Calculated properties

crystal & space group & system & method & remark & result & expt. \\
\hline
RbGeF2Cl & P21/m & - & r²SCAN-L & doubtful: it includes the strain energy of another functional's geometry & formation energy -2.16 eV per atom & - \\
MgV2ZrO6 & R3 & neutral O vacancy (site 2 of 2), 40-atom cell & r2SCAN meta-GGA & - & mean outward shift of the defect site's first shell of neighbours 0.045 Å; largest shift of a host atom 0.085 Å & - \\
Zn$_2$Cd$_3$MgO$_6$ & Pm & neutral missing Cd atom (VCd) (site 3 of 3), supercell of 24 atoms & r2SCAN meta-GGA & - & net spin moment of the cell 2 μB; largest spin moment on one atom 0.615 μB & - \\
Ga$_2$AsSb & Cm & substitutional Cd on the Ga site (CdGa) (site 8 of 8), site fraction 1/24 & HSE06 hybrid DFT & - & computed widest gap near the Fermi level 0.428 eV; computed gap between filled and empty levels 0.000 eV & undoped GaAs0.5Sb0.5 (alloy, F-43m): band gap = 0.81 eV \\
Zn$_2$HgCdS$_4$ & Pm & substitutional Al on the Cd site (AlCd), site fraction 1/4 & r2SCAN meta-GGA & - & lattice constant a 6.844 Å; lattice constant b 3.970 Å; lattice constant c 6.976 Å; mean distance from the doped site to its 4 nearest neighbours 2.285 Å; change in volume per atom -0.466 % & - \\
Cd$_5$Se$_3$Te$_2$ & R3m & - & HSE06 hybrid DFT & - & computed band gap 0.98 eV & CdSe0.6Te0.4 (hexagonal, P63mc): band gap = 1.55 eV (film, optical absorption) \\
Al$_2$InScCu$_4$S$_4$Se$_4$ & C2 & - & DFT-LDA & doubtful: it includes the strain energy of another functional's geometry & energy of mixing from Cu2InAlS2Se2 and Cu2ScAlS2Se2 in the C2 structure 0.216 meV/atom & - \\
MgBa$_2$F$_6$(10$\bar{1}$0) & P$\bar{3}$m1 & film thickness 19.9 Å & vdW-DF2 & doubtful: the result may have an error that comes from the set-up or the analysis & electron affinity 1.50 eV & - \\